crystal & space group & functional & result & experiment \\
\hline
OsGe2 & C2/m & GGA-PBE & lattice constant a 9.092 Å; lattice constant b 3.132 Å; lattice constant c 7.757 Å; cell angle β 119.17 degrees & - \\
phenacite-type Ge$_{3}$N$_{4}$ & - & optB86b-vdW & lattice constant a 8.088 Å; lattice constant c 3.098 Å & a = 8.038, c = 3.074 Å (powder) \\